## B2 ZrCu
revPBE results
net magnetic moment μ: 0.00 μ_B/atom

## La2FeAlO6 in R-3, +2.4% uniaxial strain along [1-100], other dimensions held
DFT (PBEsol) results
remark: doubtful: the cells may be in different spin or electronic states, so their differences needn't come from the stated change
net magnetic moment μ: 0.50 μ_B/atom

## CrAgSSe in No. 160, [0001] axis strained uniaxially by +1.5%
LDA+U results
net magnetic moment μ: 0.75 μ_B/atom

## SnNiPF in P4/mmm
LDA+U results
net magnetic moment μ: 0.25 μ_B/atom

## SnCu3CdSiO8 in No. 160
DFT (PBE) results
net magnetic moment μ: 0.21 μ_B/atom

## cubic perovskite PaBaO3
HSE06 hybrid DFT results
net magnetic moment μ: 0.20 μ_B/atom

## FeNi3Si2 in P-3m1
DFT (PBEsol) results
net magnetic moment μ: 0.15 μ_B/atom

## SrMn2As2 in P-3m1, +2% biaxial strain in the (0001) plane, other dimensions held
DFT-LDA results
remark: not the ground state
net magnetic moment μ: 0.92 μ_B/atom

## HfVO4 in P-4m2
PBE+U results
net magnetic moment μ: 0.17 μ_B/atom

## FeNi7 in Fm-3m
DFT (PBEsol) results
net magnetic moment μ: 0.87 μ_B/atom

## ScFe2 in Fd-3m
vdW-DF-C09 results
net magnetic moment μ: 0.84 μ_B/atom
experiment: ScFe2 (P63/mmc): net moment = 0.967 μB/atom (at 4.2 K, by magnetometry)

## MnMgSeTe in No. 6
HSE06 hybrid DFT results
net magnetic moment μ: 0.00 μ_B/atom

## MoVTe2Se2 in P3m1
DFT-LDA results
net magnetic moment μ: 0.11 μ_B/atom

## fcc Ni
DFT (PBE) results
net magnetic moment μ: 0.64 μ_B/atom
experiment: saturation moment per atom = 0.62 μB (0 K)

## Co2CaAs2 in No. 139
r2SCAN meta-GGA results
net magnetic moment μ: 0.33 μ_B/atom

## MnSe in No. 26, uniaxial [100] strain of -3%, laterally clamped
DFT (PBE) results
net magnetic moment μ: 0.00 μ_B/atom

## BiMnSbTe4, 2D slab, in-plane strain: +2.4%, biaxial
r²SCAN+rVV10 results
net magnetic moment μ: 0.71 μ_B/atom

## Cs2Cu2Cl3Br3 in Cm
SCAN results
net magnetic moment μ: 0.20 μ_B/atom

## SnVS4 in No. 156
DFT (PBEsol) results
net magnetic moment μ: 0.17 μ_B/atom

## CrN in No. 139
LAK results
net magnetic moment μ: 0.00 μ_B/atom

## MnBaSb2 in No. 139, [110] axis strained uniaxially by -0.75%
AM05 results
net magnetic moment μ: 0.00 μ_B/atom

## TaErO4 in No. 119
DFT (PBE) results
net magnetic moment μ: 0.50 μ_B/atom

## BiSnMn in No. 69, biaxial ε_∥ = -0.75%, (010) plane
DFT-LDA results
net magnetic moment μ: 0.98 μ_B/atom

## Ga2FeSe4 in No. 121
DFT (PBE) results
net magnetic moment μ: 0.00 μ_B/atom